Calculated properties

Experimentally, ZrSiO4 (I41/amd) has a volume of 10.94 Å³/atom (diffraction). With r²SCAN+D3(BJ), we obtain for zircon (ZrSiO4) an atomic volume of 10.9 Å^3/atom.

Calculations on Mg3ZnSe4 (space group R-3m) with GW (G0W0@r²SCAN) yield a calculated bandgap of 2.07 eV.

With rSCAN, we obtain for Hf2MoIn (space group P4/mmm) a formation energy of -0.28 eV atom⁻¹.

Calculations on SrLaAuGa (space group F-43m) with hybrid DFT (HSE06) yield a calculated bandgap of 0.00 eV.

Calculations on Fe2Co2PtNi (space group P4/mmm) with DFT (r2SCAN) yield a lattice parameter a of 2.857 Å, a c-axis lattice parameter of 8.874 Å, a mass density of 11.08 g/cm3 and a ⟨dNN⟩ of 2.452 Å.

With HISS, we obtain for CaIn2SnO6 (space group R3) a calculated smallest direct gap of 4.360 eV.

Calculations on MgZn2In2Se6 (space group P1) with DFT (PBEsol) yield a min. optical phonon freq. at Γ (imag. as negative) of 43.28 cm-1.

With DFT (PBEsol), we obtain for Y2RhGa3 (space group Cm) a mean distance d_avg of the 10 nearest atoms from the Rh site of 2.878 Å.

With PET-OMat-S+D3(BJ) (machine-learned potential), we obtain for Cu2ZnSiSSe3 (space group Cm) (+0.8% biaxial strain in the (001) plane) an atomic volume of 20.1 Å^3/atom.

Calculations on GaAl2B2As5 (space group R3m) with DFT (PBEsol) yield a single-crystal elastic constant C33 of 203.9 GPa, a single-crystal elastic constant C44 of 43.56 GPa, a Poisson's ratio (Voigt–Reuss–Hill average) of 0.248, an empirically estimated Vickers hardness of 7.875 GPa, a longitudinal wave velocity of the polycrystalline aggregate of 5.847 km s⁻¹ and a vt (polycrystal) of 3.385 km s⁻¹.

Calculations on RbBr3 (space group P-1) with r²SCAN+SOC yield a calculated smallest direct gap of 1.942 eV.

With hybrid DFT (HSE06), we obtain for Li2LaS3 (space group P-3m1) an atomic volume of 20.7 Å^3/atom.

Calculations on Hf2PdSb3 (space group P-4m2) with DFT (r2SCAN) yield an atomic volume of 22.1 Å^3/atom.

Calculations on SrMg7O8 (space group P3m1) with MACE-MPA-0+D3(BJ) (machine-learned potential) (remark: without LO-TO splitting) yield a highest phonon wavenumber at q = 0 (without LO–TO splitting) of 571 cm-1.

Calculations on Mg4GeSe5 (space group I4/m) (+1.5% biaxial strain in the (001) plane, other dimensions held) with DFT (LDA) yield a strain energy per atom of 4.549 meV/atom and a mean in-plane normal stress in the tension-positive convention of 2.419 GPa.

With HISS, we obtain for InGaTlSb3 (space group Cc) (remark: doubtful: the gap is so narrow that the bands may be inverted) a directional harmonic mean hole mass ⟨1/mh*⟩⁻¹ of 0.041 m₀.

Calculations on W3MoS5Se3 (space group P3m1) (+1.6% uniaxial strain along [11-20]) with rVV10 yield a calculated smallest direct gap of 1.004 eV.

Calculations on ZrSnO4 (space group Cmmm) (at 4 GPa) with DFT (PBEsol) yield a min. optical phonon freq. at Γ (imag. as negative) of 97.32 cm-1.

With DFT (PBEsol), we obtain for Mo3Ni (space group Cmmm) a min. optical phonon freq. at Γ (imag. as negative) of 64.88 cm-1, an electron-phonon mass enhancement parameter λ of 0.642 and an average distance an electron travels between collisions at 300 K of 5.364 nm.

With DFT (PBEsol), we obtain for Hf3Mn2In (space group Cmmm) (on the lattice of Hf3Ti2In) a density of electronic states g(E) within roughly 0.2 eV on either side of the Fermi level of 1.171 states/eV per atom, a degree of spin polarisation around EF of -13.67 % and a largest atomic spin magnetic moment of 3.232 Bohr magnetons.

Calculations on SbAlO3 (space group R3m) with DFT (PBEsol) yield a maximum zone-centre phonon frequency ω_max of the modelled cell of 753.2 cm-1.

Calculations on Ta2MoIr (space group Fm-3m) with rVV10 yield a min. optical phonon freq. at Γ (imag. as negative) of 133.0 cm-1.

Experimentally, unstrained AlSb (F-43m) has a smallest direct gap of 2.27 eV (300 K). With DSH, we obtain for AlSb (space group F-43m) (+2.25% shear strain between [110] and [001]) a calculated smallest direct gap of 2.209 eV.

Calculations on Li2RbPS4 (space group I-42m) with DFT (PBEsol) yield a CBM effective mass of 0.60 m₀.